Formula & Symmetry & System & Theory & Remark & Result & measured \\
\hline
orthorhombic Fe$_{11}$Si & No. 65 & under 6 GPa & r2SCAN & - & distance from Fe to its farthest first-shell neighbor 2.460 Å; relative volume change -3.051 % & - \\
tetragonal AgNi$_2$AlTe$_4$ & No. 121 & in the AgZn$_2$AlTe$_4$ lattice & r2SCAN+rVV10 & - & density of states within about 0.2 eV of the Fermi energy 0.772 states/eV per atom & - \\
Ir3InB & R-3m & - & MACE-MPA-0 (machine-learned potential) & - & formation enthalpy -0.15 eV atom⁻¹ & - \\
monoclinic Ca$_2$Nb$_2$O$_7$ & No. 12 & (001) in-plane biaxial strain of +2% & PBEsol & doubtful & conduction-band effective mass 2.11 mₑ & - \\
monoclinic HfNbSiGe & No. 11 & - & r2SCAN & - & density of states within about 0.2 eV of the Fermi energy 0.394 states/eV per atom & - \\
Cu2RhAl3 & P4/mmm & - & PET-OMAD-S (machine-learned potential) & - & G$_{VRH}$ 38.92 GPa; Hill-averaged Young's modulus 106.9 GPa; elastic stiffness constant C$_{11}$ 151.0 GPa; elastic stiffness constant C$_{12}$ 141.4 GPa; elastic stiffness constant C$_{13}$ 124.3 GPa; elastic stiffness constant C$_{33}$ 186.8 GPa & - \\
rhombohedral KSmSe$_2$ & No. 166 & [11$\bar{2}$0] axis strained uniaxially by +1% & PBEsol & - & cell parameter along the c axis 22.41 Å; D$_{calc}$ 4.855 g/cc; mean nearest-neighbour distance 3.008 Å; shortest K–neighbor distance in the first coordination shell 3.301 Å; distance from K to its farthest first-shell neighbor 3.308 Å; average strain perpendicular to the loading direction -0.322 % & - \\
tetragonal SnPb$_3$SSe$_3$ & No. 107 & - & TM & doubtful: it includes the strain energy of another functional's geometry & formation enthalpy -0.53 eV atom⁻¹ & - \\
trigonal Hf$_2$MoSiC$_4$ & No. 156 & ordering with P3m1 symmetry, 10% of pairs unlike & SOGGA11 & doubtful: it includes the strain energy of another functional's geometry & formation enthalpy -0.19 eV atom⁻¹ & - \\
trigonal ordered K$_{0.5}$Na$_{0.5}$CuTe$_{0.5}$Se$_{0.5}$ & No. 164 & - & LDA & - & theoretical VBM–CBM gap 0.00 eV & - \\
hexagonal CaZnSn & No. 194 & - & PBEsol & - & formation enthalpy -0.52 eV atom⁻¹ & - \\
CoCuAs & P4/nmm & - & LDA & doubtful: it includes the strain energy of another functional's geometry & formation enthalpy -0.12 eV atom⁻¹ & - \\
Na6AsPS8 & Pm & - & r2SCAN & doubtful & hole effective mass (harmonic mean over directions) 4.710 mₑ & - \\
hexagonal Pd$_7$AuIn$_4$ & No. 187 & - & PBEsol & - & R(589 nm) 57.38 %; refractive index at a wavelength of 589 nm 1.672; extinction coefficient at 589 nm 2.924; refractive index at a wavelength of 193 nm 1.589; extinction coefficient at 193 nm 1.679 & - \\
tetragonal PbS & No. 139 & - & PET-OMAD-S (machine-learned potential) & - & formation enthalpy -0.55 eV atom⁻¹ & PbS (Fm-3m): formation enthalpy -100.4 kJ/mol (298 K) \\
InAsO4 & P21/c & - & r2SCAN & - & conduction-band effective mass 0.23 mₑ & - \\
cubic HfCrRuAl & No. 216 & - & rSCAN & - & magnetic moment 0.75 μB per atom & - \\
monoclinic FeNbO$_4$ & No. 13 & (001) in-plane biaxial strain of +1% & r2SCAN & - & length of lattice vector a 4.706 Å; lattice constant b 5.686 Å; cell parameter along the c axis 4.937 Å; D$_{calc}$ 5.348 g/cc; mean nearest-neighbour distance 1.923 Å; shortest Nb–neighbor distance in the first coordination shell 1.886 Å & FeNbO4 (monoclinic, ordered wolframite type, P2/c): a = 4.65, b = 5.616, c = 4.996 Å (powder, 300 K, XRD Rietveld refinement, on the paper's own axes) \\
orthorhombic ordered Ta$_{0.5}$Nb$_{0.5}$W$_{0.5}$Mo$_{0.5}$ & No. 65 & - & PET-MAD-S 1.6 (machine-learned potential) & - & energy relative to the P4mm ordering 0.614 meV atom⁻¹ & - \\
trigonal Hf$_3$SnS$_5$Se$_3$ & No. 156 & - & TM & doubtful: it includes the strain energy of another functional's geometry & formation enthalpy -1.32 eV atom⁻¹ & - \\
orthorhombic Nb$_5$Sn & No. 65 & - & r2SCAN & - & elastic Debye temperature θ$_D$ 313.9 K & - \\
CaGe3Te4 & Pm & - & GW (G0W0 from r2SCAN) & - & theoretical smallest direct gap 0.829 eV; median photon energy hν for optical transitions 2.378 eV & - \\
anosovite-type Ta$_3$N$_5$ & - & - & PET-OMat-S (machine-learned potential) & - & volume per atom 13.0 Å³/atom & volume 12.82 Å³/atom (diffraction) \\
trigonal MgZn$_2$O$_3$ & No. 156 & [11$\bar{2}$0] axis strained uniaxially by -1.2% & HSE06 & - & theoretical VBM–CBM gap 2.78 eV & MgZn2O3 (alloy, P63mc): band gap 3.99 eV (film, optical transmission) \\